compound, symmetry, system, method, result, experiment
Na7Cd, Fm-3m, -, linear response in PBEsol, electron-phonon coupling parameter λ_el-ph 0.46, -
monoclinic Ti₂Se₂S, P2₁/m, -, r²SCAN, net magnetic moment μ 0.00 μB/atom, -
cubic TiReTc₂, Fm3̄m, -, "isotropic Eliashberg theory in PBEsol, with spin-orbit coupling", isotropic Migdal–Eliashberg critical temperature including the spin-orbit interaction 8.4 K, -
rock-salt NdSe, Fm-3m, -, r2SCAN+rVV10, volume per atom 26.4 Å^3/atom, volume 25.40 Å³/atom (diffraction)
1T-niobium disulfide, -, -, optB86b-vdW, formation energy from the elements -1.11 eV atom⁻¹, NbS2 (phase not stated): formation enthalpy -356 kJ/mol (298.15 K)
orthorhombic tellurium dioxide (TeO₂), P2₁2₁2₁, -, r2SCAN+rVV10, net magnetic moment μ 0.00 μB/atom, -
trigonal Na₂PbS₂, P3̄m1, -, r²SCAN, volume per atom 24.4 Å^3/atom, -
MgRh6Ir, Fm-3m, "wavelength: 633, thickness: 10", GGA-PBEsol, "lowest plasma energy ħω_p over all polarisations 7.15 eV; plasma frequency anisotropy ω_p,mid/ω_p,max along the principal axes 1; reflectivity R(λ = 633 nm) 83 %; plasmonic figure of merit −ε′/ε″ at 633 nm 1.39; lightness index L* 92; CIELAB a* 0.00", -
orthorhombic Cu₃TaTe₂Se₂, Cmm2, "gap: HSE06, wavelength: 589, thickness: 500", r2SCAN with independent particles and HSE06's gap, ion-clamped dielectric constant within the independent-particle approximation (IPA) 7.85, -
hexagonal BaPtBi, P6̄m2, -, r²SCAN, formation energy from the elements -0.89 eV atom⁻¹, -
Ca2BrCl3, P21, -, r2SCAN+rVV10, formation energy from the elements -2.66 eV atom⁻¹, -
RuOsB4, Pmm2, -, DFT-LDA, TDDFT absorption depth at 30.4 nm 23.8 nm; TDDFT absorption depth at 58.4 nm 5.4 nm; TDDFT reflectance at 30.4 nm 1.47 %; TDDFT reflectance at 58.4 nm 34.1 %, -
RuTe2, Pa-3, element: Te, "r2SCAN+rVV10, harmonic", "lowest Γ-point optical phonon frequency (r2SCAN, negative if imaginary) 106 1/cm; highest optical phonon frequency at the Gamma point calculated with r2SCAN without LO/TO splitting 234 1/cm; minimum r2SCAN phonon frequency at cell-doubling zone-boundary points (negative if imaginary) 69 1/cm; largest imaginary phonon frequency (r2SCAN, given as negative, 0 if none) 0 1/cm; maximum phonon frequency (r2SCAN) 244 1/cm; r²SCAN mean phonon frequency 168 1/cm", "highest zone-centre phonon 247 cm⁻¹ (single crystal, 80 K, far-infrared reflectance peak)"
ilmenite-type NiMnO₃, -, -, r2SCAN+rVV10, CBM effective mass 3.04 m₀, -
monoclinic AcGaO, P2₁/m, "wavelength: 1064, thickness: 10", r²SCAN, "lowest plasma energy ħω_p over all polarisations 0.49 eV; plasma frequency anisotropy ω_p,mid/ω_p,max along the principal axes 0.81; reflectivity R(λ = 1064 nm) 41 %; plasmonic figure of merit −ε′/ε″ at 1064 nm 0.00; lightness index L* 70; CIELAB a* -4", -
rhombohedral InAl₃P₄, R3m, -, r2SCAN+rVV10, net magnetic moment μ 0.00 μB/atom, -